Simulation summary

AgAlSnS4 in I-4, +1.6% biaxial strain in the (001) plane, other dimensions held by GGA-PBEsol (remark: without LO-TO splitting) -> highest Γ-point phonon frequency 434 1/cm
Sb4Se4TeS in P2/m by r²SCAN+D3(BJ) (remark: without LO-TO splitting) -> highest Γ-point phonon frequency 209 1/cm
Te in P3_121, trigonal, uniaxial strain ∥ [0001]: +1% by PBEsol+D3(BJ) (remark: doubtful: it relaxed to a cell whose proportions differ from the given one's by over 8%; without LO-TO splitting) -> highest Γ-point phonon frequency 122 1/cm [observed: unstrained Te (trigonal, P3121): highest zone-centre phonon 140 cm⁻¹ (300 K, Raman scattering)]
Rb6OTe2 in P-3m1, trigonal by PBEsol+D4 (remark: without LO-TO splitting) -> highest Γ-point phonon frequency 264 1/cm
Ca2Sn2GeP in P4mm by PET-MAD-S 1.6 (machine-learned potential) (remark: without LO-TO splitting) -> highest Γ-point phonon frequency 334 1/cm
hcp Ru, uniaxial strain ∥ [0001]: -1.5% by MACE-MPA-0 (machine-learned potential) (remark: without LO-TO splitting) -> highest Γ-point phonon frequency 223 1/cm
YTiWIr2 in I-4m2, tetragonal by PET-OMat-S (machine-learned potential) (remark: without LO-TO splitting) -> highest Γ-point phonon frequency 276 1/cm
ZrTiO4Br4 in C2, monoclinic by rVV10 (remark: without LO-TO splitting) -> highest Γ-point phonon frequency 867 1/cm
TiRh2Ge2 in I4/mmm, tetragonal, (001) plane strained biaxially by +3%, remaining dimensions unchanged by PET-OMat-S (machine-learned potential) (remark: without LO-TO splitting) -> highest Γ-point phonon frequency 283 1/cm
MgPdTe in F-43m, cubic by GGA-PBEsol (remark: without LO-TO splitting) -> highest Γ-point phonon frequency 204 1/cm
Ir5Al4Ge in P4/mmm, tetragonal, uniaxial strain ∥ [110]: -2% by r²SCAN (remark: doubtful: the k-mesh, or the interpolation on it, may be too coarse; without LO-TO splitting) -> highest Γ-point phonon frequency 432 1/cm
YMoN3 in Ama2, orthorhombic, (010) biaxial strain, ε = +0.75% by r²SCAN (remark: without LO-TO splitting) -> highest Γ-point phonon frequency 926 1/cm
cubic ZrAl3, at 6 GPa by EAM (force field) (remark: without LO-TO splitting) -> highest Γ-point phonon frequency 300 1/cm
trigonal GeSb4Te7, uniaxial strain ∥ [1-100]: +0.8% by r²SCAN+rVV10 (remark: without LO-TO splitting) -> highest Γ-point phonon frequency 173 1/cm
AlBAs2 in R3m, rhombohedral, (0001) biaxial strain, ε = +1% by GGA-PBEsol (remark: without LO-TO splitting) -> highest Γ-point phonon frequency 631 1/cm
KTaN2 in I-42d, tetragonal by r²SCAN (remark: without LO-TO splitting) -> highest Γ-point phonon frequency 1041 1/cm
2H-WS2 in P6_3/mmc, hexagonal, shear strain of +1.12% between the [11-20] and [0001] directions by rVV10 (remark: without LO-TO splitting) -> highest Γ-point phonon frequency 418 1/cm [observed: WS2 (P63/mmc): highest zone-centre phonon 438 cm⁻¹ (at 300 K, by infrared reflectance, on a pressed pellet)]
rutile HfO2 in P4_2/mnm, tetragonal, at 2.5 GPa by PET-OMat-S (machine-learned potential) (remark: without LO-TO splitting) -> highest Γ-point phonon frequency 789 1/cm [observed: HfO2 (P21/c) at ambient pressure: highest zone-centre phonon 773 cm⁻¹ (Raman scattering)]
Pb3Mg2Se2Te3 in Imm2, orthorhombic by PET-MAD-S 1.6 (machine-learned potential) (remark: without LO-TO splitting) -> highest Γ-point phonon frequency 231 1/cm
MgSc2SiO6 in R-3, rhombohedral by MACE-MPA-0 (machine-learned potential) (remark: without LO-TO splitting) -> highest Γ-point phonon frequency 707 1/cm
ScAg2Ga2 in I4/mmm, tetragonal, constrained to the YAg2Ga2 lattice by PET-MAD-S 1.6 (machine-learned potential) (remark: without LO-TO splitting) -> highest Γ-point phonon frequency 271 1/cm
ZnTe in P6_422, hexagonal, (11-20) biaxial strain, ε = +1.2% by SevenNet-0+D3(BJ) (machine-learned potential) (remark: without LO-TO splitting) -> highest Γ-point phonon frequency 172 1/cm [observed: unstrained ZnTe (F-43m): highest zone-centre phonon 176.8 cm⁻¹ (inelastic neutron scattering at room temperature)]
Cu2MgSnSSe3 in Cm, monoclinic by r²SCAN (remark: without LO-TO splitting) -> highest Γ-point phonon frequency 333 1/cm
Ni2CuSn in I4/mmm, tetragonal, (001) biaxial strain, ε = -1% by HSE06 (remark: doubtful: it relaxed to a cell whose proportions differ from the given one's by over 8%; without LO-TO splitting) -> highest Γ-point phonon frequency 239 1/cm